Calculated properties

In6GaP7 (space group R3m) | DFT (PBE) (remark: doubtful: it includes the strain energy of another functional's geometry) | E_f -0.23 eV per atom
manganese(II) telluride (space group P63/mmc), at 2 gigapascals | HSE06 hybrid DFT | largest atomic spin magnetic moment 4.224 μB [measured: MnTe (P63/mmc): ordered moment 4.62 μB (for Mn, at 2 K, by neutron diffraction, on a single crystal)]
Ga2YLaO6 (space group P4/mmm) | MACE-MPA-0 (machine-learned potential) (remark: without LO-TO splitting) | top zone-centre optical mode 745 cm^-1
SiGe7 (space group P-43m) | r2SCAN meta-GGA | calculated lowest direct bandgap 0.792 eV
gallium(III) arsenide (space group R-3m) | GFN1-xTB (tight binding) | cell volume per atom 25.4 Å³ per atom [measured: GaAs (F-43m): volume 22.59 Å³/atom (diffraction)]
RuLiP (space group P-62m) | DFT (PBE) | cell volume per atom 12.8 Å³ per atom
ReTe2 (space group Pa-3) | DFT-LDA (remark: doubtful: it includes the strain energy of another functional's geometry) | E_f 0.20 eV per atom
AgLiO (space group P4/mmm), at 2.5 GPa | DFT (PBEsol) | density of states within about 0.2 eV of the Fermi energy 0.097 states/eV per atom
ReSnS3Se (space group P3m1) | PBE+D3(BJ) | cell volume per atom 20.3 Å³ per atom
ZrHfPb2O6 (space group R3m) | vdW-DF-cx (remark: doubtful) | hole effective mass (harmonic mean over directions) 0.943 m₀
Sr2HfZrO6 (space group P4/mmm), on the lattice of Ba2HfZrO6 | revPBE (remark: doubtful) | hole effective mass (harmonic mean over directions) 1.321 m₀
PdTiGe (space group P-62m), -3% uniaxial strain parallel to [11-20] | vdW-DF-cx | density of states within about 0.2 eV of the Fermi energy 0.503 states/eV per atom
TiZrS4 (space group P-4m2) | PBEsol+U | cell volume per atom 19.0 Å³ per atom
Sb (space group Pm-3m) | DFT (PBEsol) | bulk modulus B_0 65 GPa [measured: Sb (R-3m): bulk modulus 38.3 GPa (298 K, isothermal)]
Bi2Sb2S3Te3 (space group R3m), (001)-plane biaxial strain: +3% | DFT-LDA | cell volume per atom 28.4 Å³ per atom
cesium manganese iodide (space group P63/mmc), (0001)-plane biaxial strain: +2% | r2SCAN meta-GGA | cell volume per atom 42.7 Å³ per atom [measured: unstrained CsMnI3 (P63/mmc): volume 40.42 Å³/atom (diffraction)]